Computed values

crystal, space group, functional, result, experiment
orthorhombic BiGaMgTe, Pmm2, r²SCAN+rVV10, E_f -0.5 eV/atom, -
orthorhombic Ti2CaO4, Cmcm, r²SCAN+U+rVV10, calculated density 4.32 g/cc; energy relative to competing phases -65 meV per atom, -
cubic ZnRh2Si, Fm-3m, DFT (r2SCAN), net spin moment 0.0 Bohr magnetons per atom, -
orthorhombic Cu2Sc7Te2, Imm2, DFT (r2SCAN), highest magnetic moment on any atom 0.17 Bohr magnetons; magnetic polarization J 0.09 T; magnitude of the spin polarisation P at the Fermi energy 18 %, -
zinc-blende HgSe, -, r²SCAN+rVV10, shear modulus 12.6 GPa; elastic modulus 34.9 GPa, shear modulus 14.8 GPa (isotropic average of measured elastic constants)
trigonal TiAl3ZnN5, P3m1, hybrid DFT (HSE06), net spin moment 0.0 Bohr magnetons per atom, -
orthorhombic ThSe2, Pnma, r²SCAN+rVV10, bulk modulus 88 GPa, -
tetragonal ReAu2Cl6, I4/m, r²SCAN+rVV10, E_f -0.5 eV/atom, -
orthorhombic CrAlNa2O4, Pmc2_1, DFT (PBE), calculated density 3.85 g/cc; energy relative to competing phases 64 meV per atom; cohesive energy 4.95 eV/atom, -
orthorhombic Pt3IrEu4, Pmm2, DFT (r2SCAN), highest magnetic moment on any atom 6.69 Bohr magnetons; magnetic polarization J 1.63 T; magnitude of the spin polarisation P at the Fermi energy 91 %; energy by which FM order is favored over the best competing order 8 meV per magnetic atom, -
tetragonal GeO2, I-4, DFT (r2SCAN), calculated band-gap energy 4.7 eV, "GeO2 (rutile, P42/mnm): band gap 4.68 eV"
hexagonal Ti3Al3Na4O12Cl, P6_3, DFT (r2SCAN), average volume per atom 19 A^3/atom, -